When cubic CsSnBr3 [Pm-3m] is calculated with PBE, the unit-cell parameter a is 5.882 Å, the ρ is 4.009 g/cm³, the mean nearest-neighbor separation is 3.185 Å and the Cs–neighbour distance averaged over the 12 closest atoms is 4.159 Å. In experiments on it, a = 5.803 Å (cubic perovskite, 300 K, powder XRD). When Fe4CoNiPt2 [Pmmm, no. 47] ((1,1) superlattice) is calculated with SevenNet-l3i5 (machine-learned potential), the B_0 is 185 GPa. We ran r2SCAN on ordered Si0.5Ge0.5O2 [F-43m, no. 216] ((1,1) superlattice) and found that its atomic volume is 18.8 Å³ per atom. When TaMoW6 [R-3m, no. 166] ((2,2) superlattice) is calculated with revPBE, the average DOS within approximately ±0.4 eV of the Fermi level is 0.429 states/eV per atom. When AlGaNP [Pc, no. 7] ((2,2) superlattice) is calculated with PET-MAD-S 1.6 (machine-learned potential), the B_0 is 115 GPa. We ran r2SCAN on TaWGeSi3 [Cm, no. 8] and found that its atomic volume is 14.4 Å³ per atom. When SnGe3Te2Se2 [R3m] (2 + 2 superlattice) is calculated with GW (G0W0@PBEsol), the theoretical energy band gap is 0.41 eV. When H2CaCdO2Cl2 [P3m1] (1 + 1 superlattice) is calculated with PBE, the Voigt–Reuss–Hill shear modulus is 12.30 GPa, the modulus of elasticity (Hill average) is 32.66 GPa, the maximum zone-centre vibrational frequency of the computational cell is 3741 1/cm, the Poisson's ratio (Voigt–Reuss–Hill average) is 0.327, the longitudinal sound velocity v_l (polycrystalline) is 3.819 km/s and the polycrystalline shear wave velocity is 1.935 km/s. We ran PBEsol on ordered Hf0.5Ti0.5TaNbC3 [P3m1, no. 156] ((2,2) superlattice) and found that its ρ is 10.64 g/cm³, its mean nearest-neighbor separation is 2.213 Å, its unit-cell parameter a is 3.147 Å, its lattice constant c is 30.77 Å, its Hf–neighbour distance averaged over the 6 closest atoms is 2.270 Å and its Ti–neighbour distance averaged over the 6 closest atoms is 2.190 Å. We ran PBEsol on LaCeCu2Sn2 [P-6m2] (2 + 2 superlattice) and found that its ρ is 7.702 g/cm³, its mean nearest-neighbor separation is 2.807 Å, its unit-cell parameter a is 4.526 Å, its lattice constant c is 15.64 Å, its La–neighbour distance averaged over the 12 closest atoms is 3.368 Å and its Ce–neighbour distance averaged over the 12 closest atoms is 3.169 Å. We ran PBEsol on ordered Cd0.5Zn0.5Te0.25Se0.5S0.25 [R3m, no. 160] ((1,1) superlattice) and found that its electron band mass is 0.07 mₑ. When potassium hexabromoselenate(IV) (K2SeBr6) [Fm-3m, no. 225] is calculated with r2SCAN, the atomic volume is 32.1 Å³ per atom. Experimentally, it has a volume of 30.91 Å³/atom (diffraction).